{"compound": "Bi2SbGaTe6", "space_group": "Cm, #8", "system": "(100)-plane biaxial strain: +1.5%, cell clamped out of plane", "method": "r2SCAN+rVV10", "computed VBM–CBM gap [eV]": 0.00}
{"compound": "CdGeO2Br2", "space_group": "Pmm2, #25", "system": "under 6 GPa", "method": "r2SCAN+rVV10", "computed VBM–CBM gap [eV]": 0.61}
{"compound": "antimony sesquioxide", "space_group": "Fdd2, #43", "measured": "Sb2O3 (phase not stated): band gap = 4.2 eV", "method": "HSE03", "computed VBM–CBM gap [eV]": 4.24}
{"compound": "HfZrN2", "space_group": "C2/m, #12", "system": "chemically ordered, R-3m", "method": "GGA-PBE", "computed VBM–CBM gap [eV]": 0.00}
{"compound": "BaRh2P2", "space_group": "I4/mmm", "measured": "band gap = 0 eV (a metal, no gap)", "method": "MS2", "computed VBM–CBM gap [eV]": 0.00}
{"compound": "CoTiNi2Ge4", "space_group": "Pm", "method": "GGA-PBEsol", "computed VBM–CBM gap [eV]": 0.00}
{"compound": "InGaN2", "space_group": "P3m1, #156", "system": "under 3 GPa", "measured": "In0.5Ga0.5N (alloy, wurtzite, P63mc): band gap = 1.75 eV (film, 295 K, optical absorption)", "method": "PBE0@PBE", "computed VBM–CBM gap [eV]": 2.08}
{"compound": "Al4PAs3", "space_group": "Cc", "method": "HSE06@PBE", "computed VBM–CBM gap [eV]": 2.12}
{"compound": "Sn2SO", "system": "two-dimensional structure, ε_biax = +2% in plane", "method": "GGA-PBE", "computed VBM–CBM gap [eV]": 1.70}
{"compound": "MgZnO2", "space_group": "Cm, #8", "measured": "Mg0.5Zn0.5O (alloy): band gap = 4.5 eV (film)", "method": "HSE06", "computed VBM–CBM gap [eV]": 3.50}
{"compound": "rutile-type silicon(IV) oxide", "measured": "optical gap = 8.75 eV (single crystal, 290 K, optical absorption threshold)", "method": "PBE+D3(BJ)", "computed VBM–CBM gap [eV]": 4.93}
{"compound": "CuAgB2H8", "space_group": "P3m1, #156", "method": "WC", "computed VBM–CBM gap [eV]": 2.55}
{"compound": "PtSeTe", "space_group": "P3m1", "system": "at 1 GPa", "method": "vdW-DF2", "remark": "doubtful: it relaxed to a cell whose proportions differ from the given one's by over 8%", "computed VBM–CBM gap [eV]": 0.00}
{"compound": "KLaSn2O6", "space_group": "P4/mmm", "method": "GGA-PBE", "computed VBM–CBM gap [eV]": 1.52}
{"compound": "TiSiC2", "space_group": "P3m1, #156", "system": "(0001) biaxial strain, ε = +3%", "method": "HSE06", "computed VBM–CBM gap [eV]": 2.09}
{"compound": "SrSc2SnO6", "space_group": "R32, #155", "system": "under 12 GPa", "method": "GLLB-SC", "computed VBM–CBM gap [eV]": 3.34}